Computed values

Formula & Space group & Case & Theory & Remark & Result & measured \\
\hline
wurtzite CdTe & P63mc & (11-20) surface, 7.0 Å film & PBE & - & calculated Eg^dir 1.765 eV & CdTe (P63mc): band gap 1.47 eV (film, UV-Vis absorption) \\
AsGaP2 & Cm, No. 8 & 2D sheet, 1 layer & PBE+D3(BJ) & - & average nearest-neighbor distance ⟨dNN⟩ 2.332 angstrom; distance between the outermost atomic planes 5.208 angstrom; unit-cell parameter a 3.662 angstrom; unit-cell edge length b 20.97 angstrom & - \\
ferroelectric LiNbO3(11-20) surface & - & 7.7 Å film & PBEsol & - & surface energy per unit area 1.23 J m-2 & - \\
BeO(110) surface & P4_2/mnm, No. 136 & 8.2 Å film & HSEsol & doubtful: the cell's symmetry or starting geometry may have kept it from a lower structure & ionization potential 6.25 eV & - \\
NbTiS4 & P-6m2 & neutral Ti vacancy, 24-atom cell & GFN1-xTB (tight binding) & doubtful: it relaxed to a cell whose proportions differ from the given one's by over 8% & average DOS within approximately ±0.4 eV of the Fermi level 0.882 states/eV per atom & - \\
C2TaV(11-20) surface & R-3m, No. 166 & 9.2 Å film & PBE & - & workfunction 4.12 eV & - \\
orthorhombic tridymite (O2Si) & C222_1, No. 20 & (110) facet, 4.4 Å film & r2SCAN+rVV10 & - & electron affinity χ 2.58 eV & O2Si (phase not stated): electron affinity 0.9 eV \\
GaP & - & neutral P vacancy, 32-atom cell & PBEsol & - & calculated maximum gap around the Fermi energy 0.866 eV; calculated energy of the lowest unoccupied state relative to the highest occupied state 0.000 eV & undoped GaP (zincblende, F-43m): band gap 2.27 eV (300 K) \\
Ge2MoSi2W & Amm2, No. 38 & - & PET-OMat-S (machine-learned potential) & - & minimum optical phonon frequency ω_min at the Γ point (imaginary modes negative) 140.8 cm-1 & - \\
AlGaInO6Sc & Cm, No. 8 & - & SevenNet-0 (machine-learned potential) & - & enthalpy of formation -2.52 eV/atom & - \\
SnSiO4 & C2221 & (110) surface, 5.3 Å film & PBE & - & average nearest-neighbor distance ⟨dNN⟩ 1.719 angstrom; geometric slab thickness excluding atomic radii 2.983 angstrom; shortest nearest-neighbor distance 1.629 angstrom & - \\
H2LiN & C2, No. 5 & neutral H vacancy (site 2 of 2), 32-atom cell & PBE0@PBE & doubtful & calculated maximum gap around the Fermi energy 3.441 eV & - \\
Ca3OSi & Imma, No. 74 & - & PBEsol & - & unit-cell parameter a 6.588 angstrom; unit-cell edge length b 9.333 angstrom; unit-cell parameter c 6.615 angstrom; mass per unit volume 2.683 g/cc; average nearest-neighbor distance ⟨dNN⟩ 2.485 angstrom; mean separation ⟨d⟩ between silicon and its 12 closest neighbors 3.304 angstrom & a = 6.668, b = 9.43, c = 6.668 Å (single crystal, 295 K, single-crystal XRD, on the paper's own axes) \\
Ag3Co & Pm-3m, No. 221 & - & r2SCAN+rVV10 & - & calculated VBM–CBM gap 0.00 eV & - \\
Al2O3 & - & slab cut parallel to the (0001) plane, about 9 Å thick & PBE & - & ionization potential 6.65 eV & - \\
Si2Sn(010) surface & Imm2, No. 44 & 18.4 Å film, hydrogen-capped & r²SCAN & - & calculated Eg^dir 0.686 eV & - \\
PbCdTe2 & R-3m & Cl substituting for Te, 1 in 14 & PET-OMat-S (machine-learned potential) & - & substitution energy -1.29 eV & - \\
CaGaGeH(11-20) surface & P3m1, No. 156 & 6.2 Å film & LAK & - & ionization potential 4.23 eV & - \\
AsCd2Cl & P3m1, No. 156 & - & PBE & - & enthalpy of formation -0.40 eV/atom & - \\
Hf2S6Ti & C2/m, No. 12 & 2D sheet, 1 layer & PBE+D3(BJ) & - & electron affinity χ 5.57 eV & - \\
CoNiSi4 & P4/mmm, No. 123 & - & revPBE & - & average DOS within approximately ±0.2 eV of the Fermi level 0.186 states/eV per atom & - \\
ordered Si0.5Sn0.5 & Pmma, No. 51 & - & HSE06 & - & calculated Eg^dir 0.191 eV & - \\
BiCoTi & F-43m, No. 216 & - & r²SCAN & - & enthalpy of formation -0.29 eV/atom & - \\
As2Ba3La(100) surface & Immm, No. 71 & 9.3 Å film & PBEsol & - & average nearest-neighbor distance ⟨dNN⟩ 3.127 angstrom; geometric slab thickness excluding atomic radii 7.739 angstrom; shortest nearest-neighbor distance 3.010 angstrom & - \\
O4PbPt2 & P-1, No. 2 & - & PBE & doubtful & average DOS within approximately ±0.4 eV of the Fermi level 0.301 states/eV per atom & - \\
ordered Hf0.5Ti0.5Se2 & I4_1/amd, No. 141 & - & PBEsol & - & calculated Eg^dir 0.853 eV & - \\
Si & - & neutral O interstitial defect, 54-atom cell, from the pure elements & RPBE & doubtful: it includes the strain energy of another functional's geometry & defect formation enthalpy ΔHf -2.05 eV & - \\
O2Ti & Pnma, No. 62 & - & PBE & - & calculated VBM–CBM gap 2.97 eV & O2Ti (phase not stated): band gap 3.0 eV (bulk) \\
ordered In0.6Ga0.4P(100) surface & I-4m2, No. 119 & 6.1 Å film & r²SCAN & - & calculated Eg^dir 1.154 eV & - \\
ordered Sc0.5In0.5N & P4/mmm, No. 123 & - & PBEsol & - & calculated maximum gap around the Fermi energy 0.367 eV; calculated energy of the lowest unoccupied state relative to the highest occupied state 0.367 eV & - \\
Cd2SeTe & R3m & (11-20) surface, 9.1 Å film & PBEsol & - & calculated Eg^dir 1.257 eV & - \\
As2CrO6 & P-31m & - & r²SCAN & - & net magnetic moment μ 0.44 μB/atom & - \\